Simulation summary

NaLi2MoO4 in P-421m by DFT-r2SCAN → magnetization M 0.11 μ_B/atom
CuMoO4-III, +2% biaxial strain parallel to (001) by mBEEF → magnetization M 0.17 μ_B/atom
FeCu2Au in R-3m by vdW-DF-cx → magnetization M 0.68 μ_B/atom
CdMn2GeO6 in R3 by DFT-PBEsol → magnetization M 0.20 μ_B/atom
FeCu3C6N6 in P-31m, -1% biaxial strain parallel to (11-20) by DFT-HSE06 → magnetization M 0.06 μ_B/atom
Co3Pd2 in P-3m1 by DFT (LDA) → magnetization M 0.00 μ_B/atom
D03 Fe3Ge, +1.5% [111] uniaxial strain by BEEF-vdW → magnetization M 1.33 μ_B/atom; vs measured: unstrained Fe3Ge (Fm-3m): saturation moment per atom 1.323 μB (saturation magnetisation)
Mn7Ni in Pmmm by BEEF-vdW (remark: doubtful) → magnetization M 0.15 μ_B/atom
Cr2FeGaN in P4/mmm by DFT-PBEsol → magnetization M 0.28 μ_B/atom
VS2 in P63/mmc, lattice parameters set to NbS2 values by r2SCAN+D3(BJ) → magnetization M 0.33 μ_B/atom
BaCoSe2O8 in R-3, UUD spin structure by DFT-HSE06 → magnetization M 0.08 μ_B/atom
YMn2SnSi in I4mm, +2% [110] uniaxial strain by DFT-r2SCAN → magnetization M 0.00 μ_B/atom
B2 CoSi by WC → magnetization M 0.24 μ_B/atom
CrCo7 in P-6m2 by TM (remark: doubtful) → magnetization M 0.91 μ_B/atom
MgHf2Ni9 in P4/mmm, +0.8% biaxial strain parallel to (001) by BEEF-vdW → magnetization M 0.07 μ_B/atom
Mn4FeNi3 in Pmmm, +2% [010] uniaxial strain by DFT-r2SCAN → magnetization M 2.37 μ_B/atom
L21 MnCo2Sn, +1% [110] uniaxial strain by PBEsol+SOC → magnetization M 1.25 μ_B/atom; vs measured: unstrained MnCo2Sn (Fm-3m): saturation moment per atom 1.27 μB (saturation magnetisation)
Mg3Mn3Se2Te4 in P3m1 by vdW-DF → magnetization M 1.24 μ_B/atom
Sc3Hf2TaCo6 in Cmmm by DFT-PBEsol → magnetization M 0.26 μ_B/atom
KNaMnH6 in P4/nmm by DSH → magnetization M 0.33 μ_B/atom
Mn2V3AlS8 in R-3m, on the lattice of Mn2Cr3AlS8 by DFT (LDA) → magnetization M 0.28 μ_B/atom
FeRhIr4 in Amm2 by SCAN → magnetization M 0.53 μ_B/atom
RuPt4Ni3 in I4/mmm by WC → magnetization M 0.33 μ_B/atom
FeRhNi4 in Amm2 by mBEEF → magnetization M 1.14 μ_B/atom
fcc Fe in Fm-3m by DFT (LDA) → magnetization M 0.00 μ_B/atom; vs measured: Fe (fcc, Fm-3m): saturation moment per atom 2.5 μB (film, metastable fcc, epitaxial, high-spin, lattice constant 3.65 A)
Rh3Ni7 in C2/m, (100) biaxial strain, ε∥ = +2%, ε⊥ = 0 by DFT-PBEsol → magnetization M 0.68 μ_B/atom
Na2NiS2 in Ibam by rMS-RPBEl (remark: not the ground state) → magnetization M 0.38 μ_B/atom
UPd2Ga3 in P6/mmm by PBEsol+D3(BJ) (remark: not the ground state) → magnetization M 0.37 μ_B/atom
CrCoPd6 in P4/mmm by DFT-r2SCAN (remark: not the ground state) → magnetization M 0.81 μ_B/atom
Fe3B in I-42m, (100) biaxial strain, ε∥ = -3.6%, ε⊥ = 0 by DFT-PBEsol → magnetization M 1.11 μ_B/atom
NiRhPdGa in F-43m, -2% biaxial strain parallel to (001) by TM → magnetization M 0.24 μ_B/atom
FeCo2Pd5 in Cmmm by DFT-r2SCAN → magnetization M 1.12 μ_B/atom